Compound, Symmetry, System, Theory, Remark, Result, experiment
monoclinic ordered Si₀.₅Ge₀.₅, "P2/m, monoclinic", "Bi at the Ge position (next to 1 Ge and 3 Si), 1 in every 12 substituted", PBE, -, substitution energy 1.5 eV, -
Al5InN6, P2/m, "neutral Al vacancy (site 3 of 3), 24-atom cell, from the pure elements", LDA, doubtful: it includes the strain energy of another functional's geometry, formation energy 8.0 eV, -
Ca4PAsI2, C2/m, "(010) surface, 4.4 Å film", PBE, -, surface energy 0.5 J/m², -
Al6As2PSb3, Cm, "(010) surface, 12.5 Å film", PBEsol, -, mean distance to the nearest neighbour 2.476 Å; distance between the film's outermost nuclei 11.42 Å; shortest distance between two atoms 2.385 Å, -
NiCuAl2, P4/mmm, "(110) surface, 6.2 Å film", MACE-MPA-0 (machine-learned potential), -, surface energy 1.2 J/m², -
triclinic Ga₄Al₂As₃P₃, "P1, triclinic", -, r2SCAN, -, mean distance from As to its 4 nearest neighbours 2.444 Å, -
orthorhombic HfZrTi₂O₈ (hafnium zirconium titanium oxide), "C222, orthorhombic", -, HSE06, doubtful: it includes the strain energy of another functional's geometry, energy of mixing from HfTiO4 and ZrTiO4 in the I-4m2 structure 0.589 meV/atom, -
cubic K₂S (potassium sulfide), "Fm3̄m, cubic", -, PBE, -, volume 35 Å³ per atom, volume = 33.65 Å³/atom (diffraction)
SnGe, F-43m, "neutral Sn vacancy, 32-atom cell, Ge-rich", PBE, -, formation energy 2.6 eV, -
B3 AlP, -, -, PBE+D4, -, longitudinal speed of sound in a polycrystal 8.009 km/s; transverse speed of sound in a polycrystal 4.466 km/s; elastic Debye temperature 543.3 K, Debye temperature = 687 K (300 K)
monoclinic ordered Sn₀.₇₅Si₀.₂₅O₂, "C2, monoclinic", -, SevenNet-0 (machine-learned potential), -, shear modulus (Hill average) 9.01 GPa; Young's modulus (Hill average) 18.60 GPa; highest zone-centre vibration of the computed cell 945.9 cm⁻¹, -
monoclinic Cd₂ZnCl₆ (cadmium zinc chloride), "C2/m, monoclinic", -, LDA, doubtful, hole mass (harmonic mean over directions) 1.949 m_e, -
cinnabar HgTe, -, "(101̄0) facet, slab thickness = 9.6 Å", PBE, -, surface energy 0.3 J/m², -
triclinic H₅P₃O₁₀, "P1̄, triclinic", -, MACE-MPA-0+D3(BJ) (machine-learned potential), -, shear modulus (Hill average) 24.52 GPa; Young's modulus (Hill average) 60.09 GPa; highest zone-centre vibration of the computed cell 3396 cm⁻¹; Poisson's ratio (Hill average) 0.225, -
monoclinic In₃AlGa₂Se₆ (indium aluminum gallium selenide), "Cm, monoclinic", -, PBE+D3(BJ), -, density 5.625 g/cm³; mean distance to the nearest neighbour 2.568 Å; lattice constant a 11.25 Å; lattice constant b 3.960 Å; lattice constant c 13.90 Å; β of the conventional cell 110.1 °, -
rhombohedral CoPtSi₄ (cobalt platinum silicide), "R3̄m, rhombohedral", "(112̄0) facet, slab thickness = 7.8 Å", r2SCAN, -, work function 5.1 eV, -